DFT results

Compound, Space group, Method, Remark, Result, lab value
PrNiTeO6, P-31c, r2SCAN, 4f levels left out, calculated minimum direct energy gap 0.81 eV, -
TaOI2, C2/m, HSE06+D3, -, calculated minimum direct energy gap 1.87 eV; calculated E_gap with SO coupling 1.62 eV; density ρ 7.32 g/cm^3; energy relative to competing phases -20 meV/atom, -
AuIn2AsTe2, C222, r2SCAN+rVV10, -, calculated minimum direct energy gap 1.17 eV, -
Na3Mn2O5, P-1, r2SCAN+U, -, calculated minimum direct energy gap 1.02 eV, -
lanthanum tungsten nitride, R3c, HSE06, -, calculated minimum direct energy gap 2.27 eV, smallest direct gap 2.2 eV (powder)
Cs2Tl5SbF10, Cm, r2SCAN+rVV10, -, calculated minimum direct energy gap 3.71 eV, -
Cs2Cu2SnSe4, C222, HSE06, -, calculated minimum direct energy gap 1.38 eV; density ρ 5.25 g/cm^3; energy relative to competing phases 38 meV/atom, -
KLa2FeO4, P-3m1, r2SCAN, -, calculated minimum direct energy gap 0.25 eV, -
La3Cu3Bi4, I-43d, HSE06, -, calculated minimum direct energy gap 0.62 eV; density ρ 9.41 g/cm^3; energy relative to competing phases -32 meV/atom, -
Zr2IBr3, P-6m2, HSE06, -, calculated minimum direct energy gap 1.58 eV, -
Na2O, Fm-3m, HSE06, -, calculated minimum direct energy gap 3.50 eV, -
TlLuO2, R-3m, HSE06+D3, -, calculated minimum direct energy gap 2.15 eV; calculated E_gap with SO coupling 1.80 eV; density ρ 10.87 g/cm^3; energy relative to competing phases 95 meV/atom, -
Ca2ZrTiO6, R3, r2SCANh, -, calculated minimum direct energy gap 5.36 eV; density ρ 4.09 g/cm^3; energy relative to competing phases 42 meV/atom, -
AlSbSiO6, P312, r2SCAN, -, calculated minimum direct energy gap 2.91 eV, -
copper aluminum diselenide, P-42c, HSE06, -, calculated minimum direct energy gap 2.07 eV, CuAlSe2 (I-42d): band gap 2.65 eV
Rb2BaW2O8, R-3m, HSE06, -, calculated minimum direct energy gap 6.46 eV, -
KGaO2, I-42d, HSE06, -, calculated minimum direct energy gap 4.82 eV, -
Sr2MgAs2, Cmc21, HSE06, -, calculated minimum direct energy gap 1.88 eV, -
NdMnO3, Pnma, r2SCAN+U, 4f levels left out, calculated minimum direct energy gap 0.21 eV, -
Ca2C3, C2/m, HSE06, -, calculated minimum direct energy gap 2.00 eV, -
copper oxysulfate, Fddd, r2SCANh, -, calculated minimum direct energy gap 2.95 eV; density ρ 4.51 g/cm^3, "Cu2O(SO4) (dolerophanite, C2/m): density 4.171 g/cm³ (298 K, X-ray diffraction)"
PbMgO3, R3c, r2SCAN, -, calculated minimum direct energy gap 1.38 eV, -
CsLi3Te2, C2/m, HSE06, -, calculated minimum direct energy gap 3.35 eV, -
Na2TiSe3, C2/m, HSE06+D3, -, calculated minimum direct energy gap 1.72 eV; density ρ 4.39 g/cm^3; energy relative to competing phases -40 meV/atom, -
sodium hexafluorotitanate, Fddd, HSE06, -, calculated minimum direct energy gap 6.92 eV, -
LiOsWO6, P312, r2SCAN, -, calculated minimum direct energy gap 0.72 eV, -
Ba2OS, R-3m, HSE06, -, calculated minimum direct energy gap 3.17 eV, -
Cs2Ca(O2)2, I41/amd, HSE06, -, calculated minimum direct energy gap 2.97 eV, -
Li2BeCl4, I-42m, HSEsol, -, calculated minimum direct energy gap 7.61 eV; density ρ 1.84 g/cm^3, -
CeThN3, C2/m, PBEsol, -, calculated minimum direct energy gap 0.16 eV, -
B2 potassium bromide, -, HSE06, -, calculated minimum direct energy gap 5.63 eV, KBr (Fm-3m): optical gap 6.7 eV (lowest absorption peak)
Li2Fe5S8, C2, r2SCAN, -, calculated minimum direct energy gap 0.60 eV, -